First-principles data

InGa3BNP4 (Cm, monoclinic) by PBEsol => V/N 17 Å³/atom
KPrTe2 (R-3m, rhombohedral) by r2SCAN => V/N 38 Å³/atom; vs lab value: volume 37.21 Å³/atom (diffraction)
Y4Sb3Te (Cmmm, orthorhombic) by PET-OMat-S (machine-learned potential) => V/N 30 Å³/atom
NiWP2 (P63/mmc) by r2SCAN+rVV10 => V/N 13 Å³/atom
Na2ThP2 (P-3m1, trigonal) by PBEsol => V/N 24 Å³/atom
CoPt2Pd (P4/mmm, tetragonal) by EAM (force field) => V/N 14 Å³/atom
MnCo3Ga2 (Cmmm) by r2SCAN (remark: doubtful) => V/N 12 Å³/atom
Ti2V2Cu (Fmmm, orthorhombic) by PET-OMat-S (machine-learned potential) => V/N 15 Å³/atom